First-principles data

Mn2Ag2AsSb in #99 / DFT-PBEsol / volume 17.5 Å³/atom
Ti2CN in #123, +2% uniaxial strain along [100] / DFT-PBE / volume 10.0 Å³/atom
SnSi7C4Ge4 in #156, +0.8% biaxial strain in the (0001) plane / DFT-PBEsol / volume 16.2 Å³/atom
WSnTe4 in #187, -3% biaxial strain in the (0001) plane / rev-vdW-DF2 / volume 27.2 Å³/atom
MoSiC2 in #115 / DFT-PBEsol / volume 11.6 Å³/atom
zinc-blende HgTe, +1.6% uniaxial strain along [001] / DFT-r2SCAN / volume 35.6 Å³/atom; vs measured: unstrained HgTe (F-43m): volume = 33.50 Å³/atom (diffraction)
Sn3Pb3Ca2 in #115 / PET-MAD-S 1.6 (machine-learned potential) / volume 28.3 Å³/atom
Mo3B in #63 / DFT-PBE / volume 13.3 Å³/atom